Simulation summary

Task: estimate the DFT (PBE) result for PtLi (Pm-3m) (remark: doubtful).
Answer: mean Fermi velocity 9.624 10⁵ m/s

Q: What does DFT (PBE) give for MgTa (Pm-3m) (remark: doubtful)?
A: The mean Fermi velocity is 3.318 10⁵ m/s.

Q: What does DFT-LDA give for Fe2PBr (R-3m) (under 9 GPa)?
A: The mean Fermi velocity is 1.805 10⁵ m/s and the largest spin moment on one atom is 0.901 μB.

Q: What does rSCAN give for NbMo2 (P-3m1) (remark: doubtful)?
A: The mean Fermi velocity is 7.651 10⁵ m/s.

Q: What does r2SCAN meta-GGA give for NiS (P63/mmc) (on the lattice of NiSe)?
A: The mean Fermi velocity is 2.254 10⁵ m/s, the spin polarisation near the Fermi level is -4.47 % and the largest spin moment on one atom is 1.318 μB.
Measurements on unstrained NiS (nickel arsenide structure, P63/mmc) find an ordered moment of 1.7 μB (for Ni, low-temperature antiferromagnetic phase).

Task: estimate the DFT (PBEsol) result for PbLa3 (Pm-3m) (remark: doubtful).
Answer: mean Fermi velocity 3.176 10⁵ m/s

Task: estimate the SCAN result for CsCl-type SnSb (remark: doubtful).
Answer: mean Fermi velocity 12.69 10⁵ m/s

Q: What does DFT (PBE) give for GaAgOTe (R3m) (under 2 GPa) (remark: doubtful)?
A: The mean Fermi velocity is 6.381 10⁵ m/s.

Q: What does LDA (VWN) give for BiZn2Br (R3m) (remark: doubtful)?
A: The mean Fermi velocity is 3.708 10⁵ m/s.

Task: estimate the optB86b-vdW result for TiNaNBr (R3m).
Answer: mean Fermi velocity 1.582 10⁵ m/s and largest spin moment on one atom 0.806 μB

Q: What does r2SCAN meta-GGA give for TiN (remark: doubtful)?
A: The mean Fermi velocity is 7.251 10⁵ m/s.

Q: What does DFT-LDA give for hexagonal close-packed Re (ε = +1.6% along [1-100], all other strain components zero) (remark: doubtful)?
A: The mean Fermi velocity is 4.810 10⁵ m/s.

Task: estimate the rSCAN result for ordered Hf0.5Zr0.5N (P-6m2) (biaxial ε∥ = -2%, (0001) plane) (remark: doubtful).
Answer: mean Fermi velocity 4.957 10⁵ m/s

Q: What does LAK give for ordered In0.5Ga0.5P (R-3m) (remark: doubtful)?
A: The mean Fermi velocity is 6.461 10⁵ m/s.

Q: What does DFT-LDA give for simple cubic Sb?
A: The mean Fermi velocity is 16.21 10⁵ m/s, the shear modulus (Hill average) is 27.97 GPa, the Young's modulus (Hill average) is 73.33 GPa, the elastic constant C11 is 160.0 GPa, the elastic constant C12 is 16.89 GPa and the elastic constant C44 is 13.10 GPa.
Experimentally, Sb (R-3m) has a Young's modulus of 77.47 GPa. Experimentally, Sb (trigonal, R-3m) has a shear modulus of 20 GPa.

Q: What does TPSS give for BiSnBr (P3m1)?
A: The mean Fermi velocity is 3.504 10⁵ m/s.

Q: What does r2SCAN meta-GGA give for CsCl-type ZrCu (biaxial ε∥ = -2%, (111) plane)?
A: The mean Fermi velocity is 3.010 10⁵ m/s.

Q: What does LDA (VWN) give for TiNb (Pmmn) (remark: doubtful)?
A: The mean Fermi velocity is 2.804 10⁵ m/s.

Q: What does LAK give for In2SbBi (P4mm) (under 6 GPa) (remark: doubtful)?
A: The mean Fermi velocity is 7.641 10⁵ m/s.

Q: What does DFT (PBE) give for BiCuAgPd (P3m1) (cell parameters taken from PdAgCuIn) (remark: doubtful)?
A: The mean Fermi velocity is 7.866 10⁵ m/s.

Task: estimate the r2SCAN meta-GGA result for NbScH2 (Pmmm) (ε = +2.4% along [100], all other strain components zero) (remark: doubtful).
Answer: mean Fermi velocity 3.381 10⁵ m/s

Q: What does vdW-DF2 give for PbMg2 (Fm-3m)?
A: The mean Fermi velocity is 6.406 10⁵ m/s.

Q: What does DFT (PBE) give for AlFeCo2 (Fm-3m) (ε_[001] = +1%, uniaxial)?
A: The mean Fermi velocity is 6.369 10⁵ m/s, the largest spin moment on one atom is 2.743 μB, the energy relative to the unstrained cell is 0.451 meV/atom and the uniaxial stress, positive in tension is 1.477 GPa.
Experimentally, CoFe0.5Al0.5 (Pm-3m) has an ordered moment of 2.68 μB (film, 10 nm, for Fe, 300 K, XMCD sum rules).

Task: estimate the r2SCAN meta-GGA result for NiAs-type VP (P63/mmc) (remark: doubtful).
Answer: mean Fermi velocity 2.364 10⁵ m/s

Task: estimate the DFT-LDA result for NiCoPBr (P3m1).
Answer: mean Fermi velocity 2.615 10⁵ m/s and largest spin moment on one atom 1.748 μB

Task: estimate the DFT-LDA result for dhcp La (P63/mmc) (starting from the P63/mmc structure) (remark: doubtful).
Answer: mean Fermi velocity 2.800 10⁵ m/s

Q: What does DFT (PBEsol) give for ordered MnS0.5Se0.5 (P-6m2) (under 10 GPa)?
A: The mean Fermi velocity is 2.418 10⁵ m/s and the largest spin moment on one atom is 2.354 μB.

Task: estimate the PBE+D3(BJ) result for ZrSe2 (Fm-3m).
Answer: mean Fermi velocity 3.219 10⁵ m/s and energy relative to the P42/nmc structure 56.37 meV/atom

Q: What does DFT (PBE) give for Al2In (I4/mmm) (under 8 GPa) (remark: doubtful)?
A: The mean Fermi velocity is 11.77 10⁵ m/s.

Q: What does DFT (PBE) give for hexagonal close-packed Pd (+2% biaxial (10-10) strain at constant perpendicular cell length) (remark: doubtful)?
A: The mean Fermi velocity is 2.317 10⁵ m/s.

Q: What does DFT (PBE) give for In2NAs (R3m) (+3% biaxial (11-20) strain at constant perpendicular cell length) (remark: doubtful)?
A: The mean Fermi velocity is 3.442 10⁵ m/s.

Q: What does DFT (PBEsol) give for VCdN2 (R-3m) (cell parameters taken from MnVN2)?
A: The mean Fermi velocity is 1.874 10⁵ m/s and the largest spin moment on one atom is 0.756 μB.